Within DFT (PBEsol), a neutral Ge vacancy defect (site 4 of 5) in Ge5SiN8 (space group Pm, monoclinic) (28-atom supercell) (remark: doubtful) is found to have a largest spin moment on one atom of 0.761 μB. Within DFT (PBEsol), the (11-20) surface of MoP (space group P-6m2) (8.0 Å film) is found to have a mean distance to the nearest neighbour of 2.401 Å, a distance between the film's outermost nuclei of 6.658 Å and a shortest distance between two atoms of 2.370 Å. A neutral Nb-on-Ti antisite (next to 8 Si and 4 Ti) in NbTi3Si4 (space group Pmmm) (32-atom cell) was studied in DFT (PBEsol), where its density of states within about 0.4 eV of the Fermi level equals 0.603 states/eV per atom. Within DFT (PBEsol), FeAsCl (space group Pmn21, orthorhombic) is found to have a calculated band gap of 0.36 eV. The (010) surface of InGa2P3 (space group Imm2) (5.9 Å film) was studied in HSE06@PBE, where its electron affinity equals 4.95 eV. Within DFT (r2SCAN), the (0001) facet of alpha-Ga2O3 (4.5 Å thick film) is found to have a mean distance to the nearest neighbour of 1.825 Å, a distance between the film's outermost nuclei of 2.833 Å and a shortest distance between two atoms of 1.788 Å. Within DFT (PBE), the (11-20) facet of InGa2SbAs2 (space group P3m1, trigonal) (6.4 Å thick film) is found to have an electron affinity of 4.49 eV. The (110) facet of TiSnSe4 (space group Imma, orthorhombic) (5.2 Å thick film) was studied in DFT (PBEsol), where its surface energy equals 0.30 J/m2. B substituting for C (next to 1 Si and 3 Ti) in TiSiC2 (space group R3m) (1 in 14) was studied in DFT (PBEsol) (remark: doubtful), where its net spin moment of the cell equals 1 μB. Zr2CN (space group P4/mmm, tetragonal) was studied in DFT (PBEsol), where its formation energy equals -1.48 eV/atom. Within TPSS, an isolated sheet of brucite H2MgO2 (space group P-3m1, trigonal) (2-layer) is found to have an electron affinity of 0.86 eV. Within PW91, the (001) surface of Cu2Sb-type MnAlGe (space group P4/nmm) (5.8 Å film) (remark: doubtful: it includes the strain energy of another functional's geometry) is found to have a surface energy of 1.18 J/m2. Within PET-OMat-S (machine-learned potential), Si4SnGe3 (space group P-43m, cubic) is found to have a volume of 23.4 Å³/atom. Within PET-OMat-S (machine-learned potential), neutral H at an interstitial site in SiGe (space group Imm2, orthorhombic) (in the germanium-rich limit, using a cell of 32 atoms) is found to have a formation energy of 0.98 eV. A (10-11)-oriented film of ThCu2 (~10 Å thick) was studied in r2SCAN+SOC, where its calculated band gap equals 0.00 eV. Within RPBE, Sb substituting for Sn in Sr2TiSnO6 (space group I4/m) (1 in 4) (remark: doubtful: it includes the strain energy of another functional's geometry) is found to have a substitution energy of 1.70 eV. Within DFT (LDA), In3GaTe2Se2 (space group Cm, monoclinic) is found to have a volume of 30.0 Å³/atom. Within DFT (PBE), InGaAl8P10 (space group Pm) is found to have a hole mass (harmonic mean over directions) of 0.372 m_e and an energy of mixing from GaAl4P5 and InAl4P5 in the R3m structure of -0.877 meV/atom. MgCd3O4 (space group Pm-3m, cubic) was studied in revTPSS, where its volume equals 12.6 Å³/atom. Within HSE06+D4, MgZn3O4 (space group Cm) is found to have a calculated widest gap near the Fermi level of 2.923 eV and a calculated gap between filled and empty levels of 2.923 eV. In the lab, Mg0.25Zn0.75O (alloy, wurtzite, P63mc) shows a band gap of 3.8 eV (film, 300 K, optical absorption). The (110) surface of FeCoNi2 (space group Pmmm) (4.0 Å film) was studied in DFT (PBEsol), where its magnetic moment equals 1.46 μB/atom. Within DFT (PBEsol), a neutral Th vacancy defect in Th2N2Se (space group I4/mmm, tetragonal) (25-atom supercell) (remark: doubtful: the moment doesn't fit the electron count, so bands are partly filled on this k-mesh) is found to have a net spin moment of the cell of 3.388 μB and a largest spin moment on one atom of 0.395 μB. Within DFT (PBE), a neutral Ge vacancy defect (next to 5 Ge, 4 Mo and 1 W) in WMo3Ge4Si4 (space group P4mm, tetragonal) (24-atom supercell) is found to have a density of states within about 0.4 eV of the Fermi level of 0.407 states/eV per atom. Within DFT (LDA), a neutral Si vacancy defect (next to 3 Si and 1 Sn) in Si3Ge2Sn (space group P3m1, trigonal) (24-atom supercell, elemental reference states) (remark: doubtful: it includes the strain energy of another functional's geometry) is found to have a formation energy of 1.29 eV.